[PBEsol] Pb2HfTiO6 in P4mm, -0.8% biaxial strain in the (110) plane: harmonic average of the effective mass of holes over crystal directions = 0.502 m_e, total energy per atom referenced to zero strain = 1.495 meV atom⁻¹, average of the two in-plane principal stresses (tension taken as positive) = -1.985 GPa
[MACE-MPA-0 (machine-learned potential)] LiHS in Pmc21, -1% uniaxial strain along [010]: cell volume per atom = 15.9 Å³/atom; vs experiment: unstrained LiHS (Pmc21): volume 15.81 Å³/atom (diffraction)